Simulation summary

Task: estimate the r2SCAN meta-GGA result for the (110) surface of molybdenum.
Answer: E_vac − EF 4.58 eV
In the lab, the (110) surface of Mo (Im-3m) shows a work function of 4.95 eV ((110) face).

Q: What does HSE06 hybrid DFT give for CsPt2O3 [P-3m1]?
A: The calculated band gap Eg is 2.43 eV.

Task: estimate the r²SCAN+rVV10 result for monoclinic Ag2Cr3P2S10 [C2].
Answer: calculated band gap Eg 0.53 eV

Q: What does r²SCAN+rVV10 give for SbAs7 [R3m]?
A: The heat of formation is 0.02 eV/atom.